{"formula": "silver", "xc": "DFT-PBE", "Debye temperature from elastic wave velocities [K]": 213.5, "experiment": "Debye temperature = 225 K (compiled low-temperature limit)"}
{"formula": "FeNiB2", "sg": "Amm2, no. 38", "case": "uniaxial [010] strain of +2%", "xc": "DFT-PBEsol", "net magnetization [μB per atom]": 0.26}
{"formula": "Nb2CB", "sg": "R-3m, no. 166", "xc": "SevenNet-l3i5 (machine-learned potential)", "K0 [GPa]": 289}
{"formula": "Cu3Ti-type Cu3Sn", "case": "+2.4% (001) biaxial strain", "xc": "DFT (LDA)", "mean atomic volume [A^3/atom]": 13.6, "experiment": "unstrained Cu3Sn (Pmmn): volume = 14.05 Å³/atom (diffraction)"}
{"formula": "Hf3Pb3C4Ge2", "sg": "P3m1", "xc": "r2SCAN+rVV10", "near-Fermi-level density of states (DOS, window half-width ≈ 0.4 eV) [states/eV per atom]": 0.332}
{"formula": "ordered WS1.5Se0.5", "sg": "P3m1, no. 156", "case": "+0.5% (0001) biaxial strain", "xc": "PET-OMAD-S+D3(BJ) (machine-learned potential)", "mean atomic volume [A^3/atom]": 17.2}
{"formula": "FePt3Ni2", "sg": "P2/m, no. 10", "case": "+1.6% (001) biaxial strain", "xc": "DFT-PBEsol", "a [Å]": 7.855, "b-axis length [Å]": 2.721, "unit-cell parameter c [Å]": 7.981, "ρ_calc [g/cm3]": 15.79, "mean distance to the closest neighbouring atom [Å]": 2.619, "shortest center-to-vertex distance in the Pt coordination polyhedron [Å]": 2.613}
{"formula": "cubic perovskite CsCdF3", "sg": "Pm-3m", "xc": "r2SCAN+D3(BJ)", "mean atomic volume [A^3/atom]": 17.9}
{"formula": "clinopyroxene CaCoSi2O6", "xc": "rigid-ion Morse (force field)", "mean atomic volume [A^3/atom]": 11.3, "experiment": "volume = 11.09 Å³/atom (diffraction)"}
{"formula": "CdHgPCl", "sg": "Pmm2", "case": "-2.4% biaxial strain in the (010) plane", "xc": "DFT-PBE", "remark": "doubtful", "directional harmonic mean hole mass ⟨1/mh*⟩⁻¹ [m0]": 0.478}
{"formula": "Fe2ScIn3S8", "sg": "R-3m, no. 166", "case": "(0001)-plane biaxial strain: +1.5%, cell clamped out of plane", "xc": "DFT-PBE", "net magnetization [μB per atom]": 0.57}
{"formula": "La2ScInO6", "sg": "P2_1/c, no. 14", "case": "+2.4% (001) biaxial strain", "xc": "DFT-PBEsol", "a [Å]": 5.804, "b-axis length [Å]": 5.994, "unit-cell parameter c [Å]": 9.835, "ρ_calc [g/cm3]": 6.404, "mean distance to the closest neighbouring atom [Å]": 2.170, "shortest center-to-vertex distance in the In coordination polyhedron [Å]": 2.140}
{"formula": "lithium hexachloroniobate", "sg": "R-3, no. 148", "case": "-2.4% uniaxial deformation along [0001], cell otherwise fixed", "xc": "DFT-PBEsol", "me* [m0]": 1.39}
{"formula": "InGa5P3As3", "sg": "Cm, no. 8", "case": "-0.75% (001) biaxial strain", "xc": "GFN1-xTB (tight binding)", "mean atomic volume [A^3/atom]": 23.2}
{"formula": "1T-platinum diselenide", "sg": "P-3m1, no. 164", "case": "-0.75% (0001) biaxial strain", "xc": "DFT (LDA)", "lowest optical-branch frequency at the BZ center (negative for an imaginary mode) [cm^-1]": 167.1}
{"formula": "B2 MgAu", "xc": "DFT-PBE", "near-Fermi-level density of states (DOS, window half-width ≈ 0.2 eV) [states/eV per atom]": 0.271, "⟨vF⟩ [10⁵ m/s]": 13.05}
{"formula": "vanadium(III) oxybromide", "case": "sheet, uniaxial strain εxx = +1%, x ∥ shortest lattice vector", "xc": "DFT-PBE", "net magnetization [μB per atom]": 0.67}
{"formula": "HfZrO3S", "sg": "Pmm2, no. 25", "xc": "MACE-MPA-0+D3(BJ) (machine-learned potential)", "lowest optical-branch frequency at the BZ center (negative for an imaginary mode) [cm^-1]": 77.92}
{"formula": "TaTi3Si4", "sg": "Pmmm, no. 47", "case": "+1.6% (001) biaxial strain", "xc": "PET-OMAD-S (machine-learned potential)", "elastic strain energy [meV/atom]": 4.197, "mean in-plane stress (negative in compression) [GPa]": 2.775}
{"formula": "Ge2SiN4", "sg": "Pm, no. 6", "xc": "HSE06@PBE", "theoretical minimum direct band gap [eV]": 4.511}
{"formula": "ordered Hf0.5Ti0.5N", "sg": "C2, no. 5", "case": "-1.2% (001) biaxial strain", "xc": "PET-MAD-S 1.6 (machine-learned potential)", "elastic strain energy [meV/atom]": 3.747, "mean in-plane stress (negative in compression) [GPa]": -4.731}
{"formula": "zinc blende gallium nitride", "sg": "F-43m, no. 216", "case": "uniaxial [111] strain of +1.5%", "xc": "Tersoff (force field)", "elastic strain energy [meV/atom]": 2.534, "uniaxial stress (tension positive) [GPa]": 4.779}
{"formula": "2H-LiNbS2", "sg": "P63/mmc", "case": "at 4 GPa", "xc": "DFT-PBEsol", "theoretical band gap [eV]": 0.65}
{"formula": "cubic potassium niobate", "xc": "DFT (r2SCAN)", "theoretical minimum direct band gap [eV]": 2.620}
{"formula": "GaAl2N3", "sg": "P3m1, no. 156", "case": "-0.5% (0001) biaxial strain", "xc": "DFT-PBE", "strain component in the direction normal to (0001) [%]": 0.257}
{"formula": "ordered SrZr0.5Ti0.5O3", "sg": "Amm2, no. 38", "case": "P = 8 GPa", "xc": "rigid-ion Morse (force field)", "remark": "doubtful", "mean atomic volume [A^3/atom]": 12.8}
{"formula": "YInGaSb3", "sg": "C2/m, no. 12", "xc": "LAK", "remark": "doubtful: it includes the strain energy of another functional's geometry", "formation energy per atom [eV/atom]": -0.15}
{"formula": "AgInAu2Sn", "sg": "P3m1", "case": "at 6 GPa", "xc": "DFT-PBE", "near-Fermi-level density of states (DOS, window half-width ≈ 0.2 eV) [states/eV per atom]": 0.307}
{"formula": "NbAl", "sg": "Cmmm", "xc": "DFT (r2SCAN)", "transverse wave speed cT in a polycrystalline solid [km s⁻¹]": 3.536, "Debye temperature from elastic wave velocities [K]": 458.6}
{"formula": "Ge2Ga2Te5", "sg": "P-3m1, no. 164", "case": "-1.2% (0001) biaxial strain", "xc": "r2SCAN+rVV10", "mean atomic volume [A^3/atom]": 26.5}
{"formula": "orthorhombic MgSiN2", "sg": "Pna21", "case": "-3% biaxial strain in the (100) plane", "xc": "DFT-PBEsol", "largest Si–ligand distance in the first coordination shell [Å]": 1.762, "strain component in the direction normal to (100) [%]": 2.338}
{"formula": "Ge3Si2C", "sg": "I-4m2, no. 119", "xc": "DFT (LDA)", "Voigt–Reuss–Hill shear modulus [GPa]": 66.94, "E_Hill [GPa]": 165.2, "elastic stiffness constant C11 [GPa]": 192.0, "elastic stiffness constant C12 [GPa]": 46.92, "elastic stiffness constant C13 [GPa]": 68.21, "elastic stiffness constant C33 [GPa]": 180.5}